Calculated properties

Q: What does HISS+SOC give for CaTl2Se2O8 in R-3m?
A: The calculated bandgap is 5.59 eV.

Task: estimate the r²SCAN+D3(BJ) result for silicon tetrachloride in I-43m, no. 217 (under 0.5 GPa pressure).
Answer: photon energy at which the absorption coefficient reaches 10 μm⁻¹ 6.948 eV, reflectivity R(λ = 589 nm) 6.299 %, index of refraction at 589 nm 1.670, extinction coefficient at 589 nm 0.000, index of refraction at 193 nm 2.036 and extinction coefficient at 193 nm 0.001

Q: What does r²SCAN give for ramsdellite titanium dioxide?
A: The atomic volume is 11.3 Å3/atom.
In experiments on it, the volume is 11.43 Å³/atom (diffraction).

Q: What does r²SCAN give for Sb2TeO6 in Cmce (remark: doubtful: it relaxed to a cell whose proportions differ from the given one's by over 8%)?
A: The atomic volume is 13.8 Å3/atom.

Task: estimate the SG4 result for HfZr2Se6 in P-31m (P-31m order with 33% unlike pairs) (remark: doubtful: it includes the strain energy of another functional's geometry).
Answer: formation energy per atom -1.33 eV atom⁻¹

Task: estimate the r²SCAN+D3(BJ) result for Si2C3 in Imma, no. 74 ((010) in-plane biaxial strain of +1.6%).
Answer: atomic volume 11.2 Å3/atom

Q: What does PET-MAD-S 1.6 (machine-learned potential) give for AuCuIn2Sb4 (gold copper indium antimonide) in P3m1, no. 156?
A: The lowest optical phonon frequency at Γ (imaginary shown as negative) is 30.87 cm-1.

Q: What does SevenNet-l3i5 (machine-learned potential) give for Au4In3Sn2Sb in P3m1?
A: The K0 is 64 GPa.

Task: estimate the SG4 result for ZrNiSi (zirconium nickel silicide) in P-62m, no. 189.
Answer: near-Fermi-level density of states (DOS, window half-width ≈ 0.2 eV) 0.538 states/eV per atom

Q: What does HSE06 give for Mg2AsN3 in Cmc21, no. 36?
A: The atomic volume is 11.9 Å3/atom.

Q: What does PBEsol give for the Eu-Cu-Bi compound EuCuBi in P63/mmc, no. 194 (remark: doubtful: the average over energy may be far from the value at the Fermi level itself, and can even change the other way)?
A: The near-Fermi-level density of states (DOS, window half-width ≈ 0.2 eV) is 1.406 states/eV per atom and the spin polarization P close to the Fermi level is 96.09 %.

Task: estimate the PET-OMAD-S+D3(BJ) (machine-learned potential) result for Cs4CdAs2 (cesium cadmium arsenide) in R-3m, no. 166.
Answer: atomic volume 42.9 Å3/atom

Task: estimate the PET-OMat-S (machine-learned potential) result for Gd2Ni8SnGe (gadolinium nickel tin germanide) in Immm, no. 71.
Answer: lowest optical phonon frequency at Γ (imaginary shown as negative) 72.82 cm-1

Q: What does evGW@r²SCAN give for In5AlGa2PAs7 in Pm (-3% biaxial strain in the (100) plane)?
A: The calculated bandgap is 0.90 eV.

Q: What does HSE06 give for L12 PtCu3 (uniaxial [110] strain of -3%)?
A: The calculated bandgap is 0.00 eV.
In the lab, unstrained PtCu3 (ordered L1_2, Pm-3m) shows a band gap of 0 eV (metallic, no gap).

Task: estimate the r²SCAN+D3(BJ) result for C8H7SbTe2 in P21, no. 4 ((001) in-plane biaxial strain of -1%).
Answer: total energy per atom referenced to zero strain 0.362 meV/atom and average of the two in-plane principal stresses (tension taken as positive) -0.410 GPa

Task: estimate the TPSS result for the Ti-Ru compound Ti3Ru in P4/mmm, no. 123 (remark: doubtful: it includes the strain energy of another functional's geometry).
Answer: structural energy difference relative to the Immm form 38.25 meV/atom

Q: What does PET-MAD-S 1.6 (machine-learned potential) give for HfTa2AlC4 (hafnium tantalum aluminum carbide) in P1, no. 1 (P1 configuration, 58% heteroatomic pairs)?
A: The G_Hill is 178.3 GPa, the VRH Young's modulus is 432.7 GPa, the highest zone-center phonon frequency of the computed cell is 784.6 cm-1, the relative energy E_rel (reference: C2/m ordering) is -4.913 meV/atom, the VRH Poisson's ratio is 0.213 and the polycrystalline P-wave velocity is 6.519 km/s.

Task: estimate the HSE06 result for HgAl4As4Se in R3m, no. 160 (using the HgGa4As4Se cell parameters).
Answer: calculated direct gap Eg,dir 1.915 eV

Q: What does WC give for the Sc-Pt-Pd compound Sc2Pt3Pd3 in Pmmm, no. 47?
A: The near-Fermi-level density of states (DOS, window half-width ≈ 0.2 eV) is 0.817 states/eV per atom.

Q: What does HSE06 give for In2Al2AsSb3 in Fmm2, no. 42 (using the Ga2Al2AsSb3 cell parameters)?
A: The calculated direct gap Eg,dir is 1.575 eV.

Q: What does PBEsol give for AgLiWO4 (silver lithium tungsten oxide) in I-4, no. 82 (using the NaLiWO4 cell parameters)?
A: The G_Hill is 10.59 GPa, the VRH Young's modulus is 28.83 GPa, the elastic stiffness c11 is 47.47 GPa, the elastic stiffness c12 is 21.64 GPa and the elastic stiffness c13 is 32.36 GPa.

Task: estimate the r²SCAN result for the Ir-Co-Al compound Ir2CoAl4 in P4/mmm, no. 123 (using the Cu2CoAl4 cell parameters).
Answer: avg. NN distance rNN 2.485 Å and mean distance between the iridium site and the 8 closest atoms 2.490 Å

Q: What does LDA give for the W-Au-Pd compound WAu5Pd2 in Fmmm, no. 69?
A: The near-Fermi-level density of states (DOS, window half-width ≈ 0.2 eV) is 0.698 states/eV per atom.

Task: estimate the HSE06 result for Cs2NaVClF5 in I4mm, no. 107 (collinear AFM, moments changing sign from one (110) plane to the next).
Answer: highest spin magnetic moment among all atomic sites 1.866 μ_B

Q: What does mTASK give for CaSbO3 in C2/m, no. 12?
A: The effective mass of electrons is 0.40 m₀.

Task: estimate the HSE06 result for the U-Ir-Al compound UIrAl in P-62m, no. 189.
Answer: net spin moment 0.73 μB/atom
Measurements on UIrAl (P-62m) find a saturation moment per atom of 0.32 μB (magnetization).

Task: estimate the PBEsol result for the Cu-In-Sn compound Cu12In3Sn in P4/mmm, no. 123.
Answer: near-Fermi-level density of states (DOS, window half-width ≈ 0.4 eV) 0.296 states/eV per atom

Q: What does r²SCAN give for Sc2InGa2N5 (scandium indium gallium nitride) in P1, no. 1 (remark: doubtful: it includes the strain energy of another functional's geometry)?
A: The relative energy E_rel (reference: C2/m ordering) is 2.265 meV/atom.

Q: What does r²SCAN give for TeSe3O in P1, no. 1 (uniaxial [010] strain of +3%) (remark: doubtful: the cells may differ in a second way, such as a distortion that only some of them made, so their differences needn't come from the stated change)?
A: The calculated direct gap Eg,dir is 1.596 eV.

Q: What does HSE06+D3(BJ) give for C9H5N in P-1, no. 2 (under 1 GPa pressure) (remark: doubtful)?
A: The reciprocal of the direction-averaged inverse hole effective mass is 3.509 m₀.

Q: What does MGGAC give for the Co-Al-Sn compound Co2AlSn2 in P-3m1, no. 164 ((10-10) in-plane biaxial strain of -1%)?
A: The near-Fermi-level density of states (DOS, window half-width ≈ 0.2 eV) is 0.330 states/eV per atom.